First-principles data

crystal & symmetry & case & experiment & method & remark & result \\
\hline
AlSiCN & P3m1 & -1.5% biaxial strain in the (11-20) plane & - & LDA & - & energy relative to the unstrained cell 7.181 meV/atom; mean in-plane stress, positive in tension -7.492 GPa \\
ZnRa2F6 & P-3m1 & on the lattice of Ba2ZnF6 & - & HSE06 & - & computed smallest direct gap 8.024 eV \\
NbWS4 & P2/m & - & - & rVV10 & - & bulk modulus 49 GPa \\
PtPbS3Te & P3m1 & - & - & HSE06 & doubtful: it includes the strain energy of another functional's geometry & formation energy -0.14 eV per atom \\
AuBa & R-3m & - & AuBa (Pnma): volume = 32.83 Å³/atom (diffraction) & BEEF-vdW & - & volume 42.8 Å³ per atom \\
AgCa2LiBr6 & R3 & +3% uniaxial strain along [1-100] & - & r2SCAN & - & energy relative to the unstrained cell 1.863 meV/atom; uniaxial stress, positive in tension 0.685 GPa \\
Mo2ZrB2 & I4/mmm & - & - & SevenNet-0 (machine-learned potential) & without LO-TO splitting & highest zone-center phonon 817 cm⁻¹ \\
ZnAg2 & Fmmm & - & - & PBEsol & - & density of states within about 0.2 eV of the Fermi level 0.270 states/eV per atom; mean Fermi velocity 11.44 10⁵ m/s \\
RbScGeBr6 & P312 & - & - & LDA & - & volume 32.8 Å³ per atom \\
Zr2SSeTe2 & Imm2 & - & - & PBEsol & - & density 5.435 g/cm³; mean distance to the nearest neighbour 2.657 Å; lattice constant a 3.652 Å; lattice constant b 12.11 Å; lattice constant c 7.584 Å; mean distance from the Zr site to its 4 nearest neighbours 2.656 Å \\
BiTeF & P63mc & - & - & r2SCAN+D3(BJ)-ATM & - & formation energy -1.21 eV per atom \\
Ti2Hf5C7 & R3m & - & - & r2SCAN & doubtful & hole mass (harmonic mean over directions) 1.504 m_e \\
InAgS2 & Pmn21 & - & - & LDA & doubtful: it includes the strain energy of another functional's geometry & formation energy -0.40 eV per atom \\
AgTeS & P1 & - & - & OFR2 & - & electron effective mass 0.40 electron masses \\
BiIn4Cu2SbTe4 & C222 & - & - & PBEsol+D3 & doubtful: it includes the strain energy of another functional's geometry & formation energy -0.12 eV per atom \\
VInCaF6 & P312 & -1.5% uniaxial strain along [0001] & - & HSE06 & doubtful: two programs disagree under PBEsol & lattice constant c 5.753 Å \\
Pb5Se4Te & Immm & - & - & PET-OMat-S (machine-learned potential) & without LO-TO splitting & highest zone-center phonon 136 cm⁻¹ \\
Ag4LiH5 & I4/m & - & - & SevenNet-l3i5 (machine-learned potential) & - & formation energy 0.16 eV per atom \\
In2Ga3As4Sb & Imm2 & - & - & HSE12s & - & computed smallest direct gap 0.424 eV \\
cubic RuTe2 & - & at 1 GPa & RuTe2 (Pa-3) at ambient pressure: volume = 21.75 Å³/atom (diffraction) & r2SCAN & - & volume 22.1 Å³ per atom \\
SnPb2SeTe2 & C2 & - & - & PBE0 & - & computed band gap 1.16 eV \\
ZnNb2Hf2 & I4/mmm & - & - & HSE06 & - & density of states within about 0.2 eV of the Fermi level 0.877 states/eV per atom \\
TaAlPb2O6 & Fm-3m & -1% biaxial strain in the (001) plane & - & WC & - & volume 12.0 Å³ per atom \\
PdLi2O3 & C2/m & - & - & r2SCAN+D3(BJ)-ATM & - & static dielectric constant 16.6 \\